Q: What does M05-2X give for GaInPSb [I2₁2₁2₁]?
A: The computed E_gap is 2.50 eV.

Q: What does r²SCAN give for AgCuZn2 [Pmmn] (on the lattice of PdCuZn2)?
A: The computed E_gap is 0.00 eV.

Task: estimate the HSE12s result for W₂PtPd₃ [Pmm2].
Answer: computed E_gap 0.00 eV

Q: What does WC give for C₂FNO [P-1]?
A: The computed E_gap is 4.14 eV.

Task: estimate the B1WC result for TiSn₂S₃Se₃ [P3m1].
Answer: computed E_gap 1.02 eV

Task: estimate the HSE06 result for RbLiZnO₂ [I-4m2].
Answer: computed E_gap 3.91 eV

Task: estimate the LDA result for paraelectric BaAl₂O₄ (-1.5% uniaxial strain parallel to [1-100]).
Answer: computed E_gap 3.89 eV
In experiments on BaAl2O4 (P63), the optical gap is 6.5 eV (roughly, at 10 K, by ultraviolet excitation spectroscopy, on a powder).

Q: What does HSE06 give for ZnCd3S4 [P-43m]?
A: The computed E_gap is 2.33 eV.

Task: estimate the B1WC result for KLiZnS₂ [I-4m2].
Answer: computed E_gap 3.54 eV

Q: What does WC give for LaPt₂GaGe [I4mm]?
A: The computed E_gap is 0.00 eV.

Q: What does r²SCAN give for V₄Cr [R-3m] (strained +0.75% in shear between [11-20] and [0001])?
A: The computed E_gap is 0.00 eV.

Task: estimate the evGW@r²SCAN result for RbLaTl₂Br₆ [R3].
Answer: computed E_gap 6.75 eV

Task: estimate the r²SCAN result for HfZrMoCo [P4mm] (on the lattice of HfZrMoRh).
Answer: computed E_gap 0.00 eV

Task: estimate the mBEEF result for V₃Mn [P4/mmm].
Answer: computed E_gap 0.00 eV

Q: What does HSE06 give for YInGa2N4 [I-4] (-2.4% biaxial strain in the (001) plane)?
A: The computed E_gap is 2.59 eV.

Task: estimate the evGW0@r²SCAN result for Rb2CsKAg4S4 [C2/m].
Answer: computed E_gap 1.27 eV

Task: estimate the GGA-PBEsol result for MoAsP [Pmn2₁].
Answer: computed E_gap 0.00 eV

Q: What does GGA-PBEsol give for CaSe2 [I4/mcm]?
A: The computed E_gap is 0.24 eV.

Q: What does HSE06 give for YAg₃Ge [P4mm]?
A: The computed E_gap is 0.00 eV.

Q: What does GGA-PBEsol give for TaGeP [P4/nmm]?
A: The computed E_gap is 0.00 eV.

Q: What does HSE03 give for ScCuSSe [P3m1] (same cell size and shape as LuCuSSe)?
A: The computed E_gap is 1.69 eV.

Q: What does HSE06 give for ScGa₄AlN₆ [P3m1]?
A: The computed E_gap is 3.26 eV.

Task: estimate the HSE06 result for AuSnSb₂ [Cmmm].
Answer: computed E_gap 0.00 eV

Q: What does AM05 give for Zn₈SeTe₇ [P3m1]?
A: The computed E_gap is 0.71 eV.